First-principles data

r2SCAN predicts that the (11-20) surface of Y3AuZn2 [P-3m1] (7.5 Å film) has a vacuum work function of 3.62 eV.
PBEsol gives Nb3CoRh2 [C2/m] a V/N of 14.8 Å^3/atom.
r2SCAN predicts that the (001) Mn₄NbP₂ surface [P4₂/mnm, #136] (3.6 Å film) has a vacuum work function of 4.47 eV.
BEEF-vdW predicts that the (010) C₆Nb₂Ta₃V surface [C2/m, #12] (9.3 Å film) has a vacuum work function of 4.03 eV.
WC predicts that the (100) surface of Au3Sn4 [C2/m] (3.8 Å film) (remark: doubtful: it includes the strain energy of another functional's geometry) has a surface energy γ of 0.94 J/m².
MN15 predicts that a neutral Se-on-Te antisite in Zn4S2SeTe [Pmm2] (32-atom cell) has a computed largest eigenvalue gap in the neighborhood of the Fermi level of 3.344 eV and a computed energy separation between the highest filled and lowest empty states of 3.344 eV.
r2SCAN gives a Pt atom occupying a Co lattice site in Al₅Co₂Hf [I4/mmm, #139] (1 in 8) an average DOS within approximately ±0.4 eV of the Fermi level of 0.378 states/eV per atom.
r2SCAN gives CSb₂Ti₄ [I4/mmm, #139] a V/N of 17.3 Å^3/atom.
PET-MAD-S 1.6 (machine-learned potential) gives the (11-20) surface of Hg4ZnSe2Te3 [R3m] (8.9 Å film) a surface energy γ of 0.14 J/m².
PET-OMat-S (machine-learned potential) gives A15 Ta3Si [Pm-3n] a V/N of 16.9 Å^3/atom.
HSE06 gives the (112̄0) Nb₃Sn₂V₄ surface [P3̄m1, #164] (9.0 Å film) a computed energy gap of 0.00 eV.
r2SCAN gives a (010) slab of Ba₂InPPb (about 10 Å thick (on the ordered crystal's own axes), with Ga for the outermost In) a computed minimum direct energy gap of 0.218 eV.
PBEsol+SOC gives C₄CuN₆ [P4₂/mnm, #136] a net magnetization of 0.09 μ_B/atom.
HSE06 predicts that the (100) surface of Cu2InAlTe4 [I-42m] (15.2 Å film) has an ionization energy of 4.90 eV.
r2SCAN gives a neutral W-site vacancy (next to 2 Ge and 8 Si) in ordered WGe₀.₅Si₁.₅ [P2₁/m, #11] (24-atom cell, from the pure elements) an E_f of 2.89 eV.
r2SCAN predicts that W substituting for Ti in Ti6PdSn [Pm-3] (1 in 24) has a unit-cell parameter a of 5.123 Å, a ⟨d⟩ from the doped site to its 14 NNs of 2.954 Å and a ΔV_atom/V_atom of -0.468 %.
r2SCAN predicts that Ge₄N₃P₅ [R3, #146] has a calculated density of 4.804 g cm⁻³, a ⟨d_NN⟩ of 1.935 Å, a unit-cell parameter a of 7.854 Å and a c lattice constant of 9.461 Å.
optB88-vdW predicts that zircon-type O₄ScV has a computed largest eigenvalue gap in the neighborhood of the Fermi level of 2.513 eV and a computed energy separation between the highest filled and lowest empty states of 2.513 eV. Experiment gives it an optical gap of 3.49 eV (77 K, lowest band of the luminescence excitation spectrum).
r2SCAN gives the (101) surface of Pb2SeTe [P4/nmm] (8.4 Å film) a CBM depth below vacuum of 3.77 eV.
PBEsol gives a Sn atom occupying an In lattice site in CoIn₂Ti₆ [P6̄2m, #189] (1 in 6) an average DOS within approximately ±0.4 eV of the Fermi level of 1.234 states/eV per atom.
HSE06 predicts that F₄Ge₂O [Cc, #9] has a computed largest eigenvalue gap in the neighborhood of the Fermi level of 5.133 eV and a computed energy separation between the highest filled and lowest empty states of 5.133 eV.
HISS gives the (112̄0) CuGaZr surface [P6̄m2, #187] (6.2 Å film) a computed energy gap of 0.00 eV.
MACE-MPA-0 (machine-learned potential) predicts that Zr2Ni2GaSb [I-42d] has an elastic constant C44 of 67.04 GPa, a VRH Poisson's ratio of 0.283, a polycrystalline P-wave velocity of 5.584 km/s, an aggregate shear-wave velocity V_S of 3.072 km/s and an elastic Debye temperature θ_D of 387.0 K.
HSE06 gives the (001) surface of TlTaSe3 [Pnma] (7.4 Å film) an ionization energy of 5.46 eV.
PET-OMAD-S (machine-learned potential) gives Au₃La₆Pd₉Sb₁₀Si₂ [P2, #3] (far pair) a defect pairing energy (negative when pairing is favourable) of -0.319 eV.
r²SCAN+D4 predicts that Al₃As₄In₃Sb₂ [P2, #3] has a computed largest eigenvalue gap in the neighborhood of the Fermi level of 0.960 eV and a computed energy separation between the highest filled and lowest empty states of 0.960 eV.
PBEsol predicts that neutral I on the Br site in Br₄I₂PdRb₂ [I4/mmm, #139] (36-atom cell, from the pure elements) has an E_f of 0.32 eV.
PET-MAD-S 1.6 (machine-learned potential) gives Bi₂CdMgNaRb [Pmm2, #25] a V/N of 33.6 Å^3/atom.
LDA gives the (11-20) surface of K2CuIrH6 [P-3m1] (8.4 Å film) a computed minimum direct energy gap of 1.109 eV.
HSE06 predicts that a Te atom occupying a Co lattice site in CoO₂Pt delafossite (1 in 7) (remark: doubtful: it includes the strain energy of another functional's geometry) has a substitution energy of 6.21 eV.
WC predicts that a Mo atom occupying a W lattice site in AlO₄W [Cmmm, #65] (1 in 4) (remark: doubtful: the cell's symmetry or starting geometry may have kept it from a lower structure) has an average DOS within approximately ±0.4 eV of the Fermi level of 0.215 states/eV per atom.
GFN1-xTB (tight binding) gives a neutral Si-site vacancy (site 10 of 12) in ordered Ge₀.₂₅Si₀.₇₅ [Pm, #6] (32-atom cell) a computed energy separation between the highest filled and lowest empty states of 0.000 eV.